Simulation summary

compound & space group & system & functional & remark & result & lab value \\
\hline
PtNi2Cu2Al5 & P4mm & - & r2SCAN-L & - & DOS within ~0.2 eV of E$_F$ 0.304 states/eV per atom & - \\
CrLi$_2$NaO$_4$ & I$\bar{4}$2m & - & r²SCAN & - & mean atomic volume 11 Å^3/atom & - \\
HgAgCr$_4$Se$_8$ & F$\bar{4}$3m & spins parallel & HISS & - & highest spin moment of any atom 3.012 Bohr magnetons & - \\
Fe$_3$CrNb$_4$ & P4/mmm & - & PET-OMat-S (machine-learned potential) & - & E$_f$ 0.0 eV/atom & - \\
Pb2MgSe3 & Immm & +3% biaxial strain in the (001) plane, other dimensions held & LDA & - & directional harmonic mean hole mass ⟨1/m$_h$*⟩⁻¹ 0.192 mₑ; E(ε) − E(0) 17.92 meV/atom; mean biaxial stress (tension positive) 3.601 GPa & - \\
CuPdCo$_4$ & P$\bar{6}$ & +1.6% uniaxial strain along [11-20], other dimensions held & HSE06 & doubtful: the cells may be in different spin or electronic states, so their differences needn't come from the stated change & DOS within ~0.2 eV of E$_F$ 0.390 states/eV per atom; spin polarization near the Fermi level -31.00 %; highest spin moment of any atom 2.219 Bohr magnetons & - \\
OsCaSrH$_6$ & F$\bar{4}$3m & - & PBEsol & - & G$_{VRH}$ 36.24 GPa; Young's modulus (Voigt–Reuss–Hill average) 90.01 GPa; second-order elastic constant C$_{11}$ 117.8 GPa; second-order elastic constant C$_{12}$ 28.32 GPa; second-order elastic constant C$_{44}$ 31.46 GPa & - \\
Ni$_3$Fe & I4/mmm & - & r2SCAN+rVV10 & - & mean atomic volume 11 Å^3/atom & Ni3Fe (Pm-3m): volume = 11.14 Å³/atom (diffraction) \\